| crystal | space group | system | theory | volume [Å³ per atom] | observed |
|---|---|---|---|---|---|
| trigonal In5AlP4Sb2 | P3m1 | uniaxial [1-100] strain of +0.75% | DFT-r2SCAN | 27.8 | - |
| InGaAl3N5 | R3m | -1.5% biaxial strain in the (0001) plane | DFT-PBEsol | 11.3 | - |
| orthorhombic HgSiS | Pmn21 | - | DFT (LDA) | 19.8 | - |
| Al5C3N | P63mc | -1% uniaxial strain along [11-20] | DFT-PBEsol | 11.3 | unstrained Al5C3N (P63mc): volume 11.22 Å³/atom (diffraction) |
| tetragonal MgPt4ZnSb | P4/mmm | - | DFT-PBEsol | 16.6 | - |
| tetragonal CSi9 | I-4 | - | DFT-PBEsol | 17.6 | - |
| cubic AuMgBi | F-43m | pressurized to 3 GPa | DFT-r2SCAN | 23.5 | - |
| BaLa2Cu | P4mm | - | DFT-PBEsol | 31.9 | - |
| CaAlIn | I4/mmm | - | DFT-r2SCAN | 25.2 | - |
| L12 TiAl3 | Pm-3m | uniaxial [110] strain of -0.5% | DFT-r2SCAN | 15.4 | - |
| hexagonal Ti2Sn | P63/mmc | ε_biax = +3% in the (0001) plane | PET-OMat-S (machine-learned potential) | 19.4 | unstrained Ti2Sn (P63/mmc): volume 17.81 Å³/atom (diffraction) |
| trigonal Ba3Zr2PbO9 | P-3m1 | - | MACE-MPA-0 (machine-learned potential) | 15.7 | - |
| tetragonal SrMgAg5 | I-4m2 | uniaxial [001] strain of +0.75% | DFT-r2SCAN | 20.8 | - |
| triclinic KB3S5 | P1 | uniaxial [010] strain of +2.4% | MACE-MPA-0 (machine-learned potential) | 21.8 | - |
| cubic Na3Sb | Fm-3m | +0.5% uniaxial strain along [001] | revM06 | 25.4 | unstrained Na3Sb (P63/mmc): volume 29.48 Å³/atom (diffraction) |
| trilayer nickelate La4Ni3O8 | - | - | MACE-MPA-0 (machine-learned potential) | 14.4 | volume 13.72 Å³/atom (diffraction) |
| trigonal CaAu2AgZn2 | P-3m1 | - | AM05 | 18.5 | - |
| tetragonal Mn2RuAl3 | P4/mmm | - | MACE-MPA-0 (machine-learned potential) | 13.5 | - |
| BaCdF4 | Cmcm | - | DFT-r2SCAN | 18.1 | - |
| monoclinic In6N3S2O | C2/m | - | DFT-r2SCAN | 16.0 | - |
| rhombohedral TlAsSe2 | R3m | - | DFT (LDA) | 24.2 | TlAsSe2 (P21/c): volume 27.29 Å³/atom (293 K, diffraction) |
| orthorhombic TiIr | Cmcm | - | vdW-DF-C09 | 14.7 | TiIr (P4/mmm): volume 15.21 Å³/atom (diffraction) |
| C54 TiSi2 | Fddd | - | r2SCAN+SOC | 14.0 | volume 14.14 Å³/atom (diffraction) |
| rhombohedral Ge7S5Se2 | R-3m | - | DFT-HSE06 | 20.4 | - |
| monoclinic ordered Cd0.5Hg0.5Se | Cm | - | GAM | 32.2 | - |
| PdCuZn4 | C2/m | - | DFT-r2SCAN | 13.5 | - |
| rhombohedral ordered Mg0.5Zn0.5S0.5Se0.5 | R3m | - | DFT-PBEsol | 22.5 | - |
| hexagonal MoP | P63/mmc | - | DFT-HSE06 | 14.1 | MoP (P-6m2): volume 14.35 Å³/atom (diffraction) |
| rhombohedral Ta2Mo3 | R-3m | - | r2SCAN+SOC | 16.5 | - |
| tetragonal ordered In0.5Al0.5Ge | P4/mmm | - | SCAN | 19.9 | - |
| monoclinic ordered AlSiTe0.25S0.75 | Pm | - | rVV10 | 23.6 | - |
| monoclinic CsLiCd3O4 | Cm | - | DFT-HSE06 | 16.1 | - |